Computed values

Nb4AlSiC2 (space group Pm) (at 20 GPa) was studied in GGA-PBE, where its atomic volume equals 13.0 A^3/atom.
Au4C3 (space group R-3m) (at 2.5 GPa) was studied in GGA-PBE, where its atomic volume equals 14.6 A^3/atom.
Within SevenNet-l3i5 (machine-learned potential), B1 zirconium mononitride (+3% biaxial strain in the (110) plane) is found to have an atomic volume of 12.7 A^3/atom. When unstrained ZrN (Fm-3m) is measured, the volume is 11.99 Å³/atom (diffraction).
Li2HgBi (space group F-43m) was studied in AM05, where its atomic volume equals 22.0 A^3/atom.